Simulation summary

Within PBE+D3(BJ), TaNbS₂Te₂ (P6̄m2) is found to have an a-axis lattice constant of 3.378 Å and a length of lattice vector c of 13.11 Å.
Within DFT (PBEsol), MnSiSb2 (P3m1) is found to have an a-axis lattice constant of 4.028 Å, a length of lattice vector c of 7.531 Å, a crystallographic density D_x of 5.123 g/cc, a mean nearest-neighbour distance of 2.593 Å and a closest atom–atom distance of 2.587 Å.
Within DFT (r2SCAN), PdNi₂Si₆ (Fmmm) is found to have an a-axis lattice constant of 5.398 Å, a length of lattice vector b of 5.402 Å, a length of lattice vector c of 17.27 Å, a crystallographic density D_x of 5.174 g/cc, a mean nearest-neighbour distance of 2.359 Å and a mean Pd–neighbor distance (8 nearest neighbors) of 2.496 Å.
Within DFT (PBEsol), a nanosheet of Bi₅SbSeTe₈ is found to have an a-axis lattice constant of 4.298 Å, a length of lattice vector b of 11.40 Å and a height difference Δz between the highest and lowest atoms of 7.478 Å.
Within DFT (PBEsol), olivine-type MgAl₂S₄ is found to have an a-axis lattice constant of 12.48 Å, a length of lattice vector b of 7.194 Å and a length of lattice vector c of 5.909 Å. In the lab, MgAl2S4 (Pnma) shows a = 12.511, b = 7.22, c = 5.921 Å (diffraction, on the paper's own axes).
Within DFT (PBE), an arsenic atom occupying a sulfur lattice site in galena (PbS) (1 in 16) is found to have an a-axis lattice constant of 6.006 Å, a ⟨d⟩ from the doped site to its 6 NNs of 2.999 Å and a relative change in volume per atom of -0.117 %.
Within DFT (PBE), a chlorine atom occupying an oxygen lattice site (next to 2 Ti) in orthorhombic BaTiO₃ (8.33% Cl) is found to have an a-axis lattice constant of 4.367 Å, a length of lattice vector b of 5.705 Å, a length of lattice vector c of 5.707 Å, a ⟨d⟩ from the doped site to its 2 NNs of 2.442 Å and a relative change in volume per atom of 6.052 %.
A fluorine atom occupying an oxygen lattice site (next to 1 In) in Ba₃In₂O₆ (I4/mmm) (16.7% F) was studied in DFT (PBEsol), where its a-axis lattice constant equals 4.270 Å, its length of lattice vector c equals 20.75 Å, its average distance from the dopant site to its nearest neighbor equals 2.383 Å and its relative change in volume per atom equals 0.707 %.